## ordered Sr₀.₅Ca₀.₅ZrO₃ [Cmmm]
r2SCAN+rVV10 results
aggregate shear-wave velocity VS: 4.429 km/s
Debye temperature ΘD from the average sound velocity: 615.0 K

## NaCl-type gallium(III) nitride
PBE+D3 results
aggregate shear-wave velocity VS: 4.565 km/s
Debye temperature ΘD from the average sound velocity: 705.9 K
expt.: GaN (P63mc): transverse speed of sound 4.444 km/s (single crystal, average of measured single-crystal elastic constants), Debye temperature 600 K (298 K)

## Ag₂Se (silver(I) selenide) [Cmce]
PBE results
remark: doubtful: it relaxed to a cell whose proportions differ from the given one's by over 8%
aggregate shear-wave velocity VS: 1.026 km/s
Debye temperature ΘD from the average sound velocity: 125.2 K
expt.: Ag2Se (P212121): Debye temperature 141 K (298 K)

## LiInOTe [Pmm2]
LDA results
aggregate shear-wave velocity VS: 1.547 km/s
Debye temperature ΘD from the average sound velocity: 190.6 K

## In2Al2P3As [Pm]
r2SCAN+rVV10 results
aggregate shear-wave velocity VS: 3.146 km/s
Debye temperature ΘD from the average sound velocity: 364.8 K

## PtIrSi [F-43m]
PBEsol results
aggregate shear-wave velocity VS: 2.511 km/s
Debye temperature ΘD from the average sound velocity: 341.6 K

## ordered Ta₀.₂₅Nb₀.₇₅P [Cc], Cc order with 50% unlike pairs
PET-OMat-S (machine-learned potential) results
aggregate shear-wave velocity VS: 3.824 km/s
Debye temperature ΘD from the average sound velocity: 501.0 K

## ordered Sc₀.₅Ga₀.₂₅Al₀.₂₅N [I4/mmm]
PET-MAD-S 1.6 (machine-learned potential) results
aggregate shear-wave velocity VS: 5.709 km/s
Debye temperature ΘD from the average sound velocity: 865.3 K

## CSi₃ [P3m1]
LDA results
aggregate shear-wave velocity VS: 4.731 km/s
Debye temperature ΘD from the average sound velocity: 647.5 K

## cuprite copper(I) oxide
PBEsol results
remark: doubtful
aggregate shear-wave velocity VS: 0.940 km/s

## Cu3Au-type MnNi₃
PBE results
aggregate shear-wave velocity VS: 3.265 km/s
Debye temperature ΘD from the average sound velocity: 481.9 K

## Cd3HgZnSe5 [Cc]
PET-OMAD-S (machine-learned potential) results
aggregate shear-wave velocity VS: 1.666 km/s
Debye temperature ΘD from the average sound velocity: 186.1 K

## Li3TaSe2Te2 [Cmm2]
PBEsol results
aggregate shear-wave velocity VS: 1.068 km/s
Debye temperature ΘD from the average sound velocity: 111.6 K

## Sn5Ge4Si [Cm]
LDA results
aggregate shear-wave velocity VS: 2.590 km/s
Debye temperature ΘD from the average sound velocity: 285.5 K

## ordered In₀.₅Al₀.₅As₀.₇₅Sb₀.₂₅ [Pm]
r2SCAN results
aggregate shear-wave velocity VS: 2.632 km/s
Debye temperature ΘD from the average sound velocity: 290.2 K

## CuPt-ordered GaP₀.₅As₀.₅
PBEsol results
aggregate shear-wave velocity VS: 3.173 km/s
Debye temperature ΘD from the average sound velocity: 377.7 K